DFT results

| crystal | space group | case | measured | theory | result |
|---|---|---|---|---|---|
| chalcopyrite cadmium silicon arsenide | #122 | applied [110]–[001] shear of +3% | unstrained CdSiAs2 (I-42d): band gap = 1.55 eV | B3LYP+SOC | computed smallest direct gap 1.196 eV; energy relative to the unstrained cell 3.326 meV/atom; shear stress 1.422 GPa |
| Al6P5As | #156 | P = 1.5 GPa | - | r2SCAN | computed smallest direct gap 2.593 eV |
| Ca6Se3O2 | C2/m | -1% biaxial strain in the (001) plane | - | HSE06 | computed smallest direct gap 1.005 eV |
| SO2 (sulphur dioxide) | #41 | P = 2 GPa | - | BEEF-vdW | computed smallest direct gap 3.322 eV |
| Sr2ZnO2Br2 | #12 | biaxial ε∥ = +0.5%, (100) plane | - | B3LYP+SOC | computed smallest direct gap 5.438 eV |
| ordered Cs0.25Rb0.25K0.5I | #10 | - | - | HISS | computed smallest direct gap 5.219 eV |
| LiZrAsO5 | #15 | - | - | AM05 | computed smallest direct gap 3.375 eV |
| wurtzite magnesium telluride | #186 | applied [11-20]–[1-100] shear of +4.5% | unstrained MgTe (β, wurtzite, P63mc): band gap = 3.49 eV (direct) | HSE06 | computed smallest direct gap 3.190 eV |
| ordered LiCl0.5I0.5 | #122 | biaxial ε∥ = -1.5%, (001) plane | - | evGW0@PBEsol | computed smallest direct gap 6.862 eV |
| AgIrS2 (silver iridium sulfide) | #166 | - | - | CAM-B3LYP | computed smallest direct gap 4.284 eV |
| AuPN2 | #122 | - | - | PBEsol | computed smallest direct gap 1.105 eV |
| LiAgIn2Te4 (lithium silver indium telluride) | #82 | in the LiAgGa2Te4 lattice | - | vdW-DF3-opt1 | computed smallest direct gap 1.026 eV |
| rhombohedral BiFeO3 | R3c | -1% biaxial strain in the (0001) plane | - | LDA+U | computed smallest direct gap 2.148 eV |
| ordered Sn2ZnS1.5Se1.5 | #156 | - | - | HISS | computed smallest direct gap 1.447 eV; hole mass (harmonic mean over directions) 0.381 m_e |
| Bi2S3 | R-3c | - | Bi2S3 (Pnma): smallest direct gap = 1.7 eV (electrodeposited film) | HSE06 | computed smallest direct gap 2.027 eV |
| K2AgRhH6 (potassium silver rhodium hydride) | #164 | - | - | HSE06 | computed smallest direct gap 3.236 eV |